Compound; Symmetry; Functional; Calculated band gap Eg [eV]; experiment
ZnHfN2; P3m1; G0W0 with spin-orbit coupling; 3.32; -
MgSbF5; P21/c; G0W0 with spin-orbit coupling; 7.60; -
SnSiO4; Cmcm; HSE06; 3.69; -
Ruddlesden-Popper Sr2TiO4; -; r²SCAN+rVV10; 2.43; band gap 3.5 eV (powder, UV-Vis against BaSO4)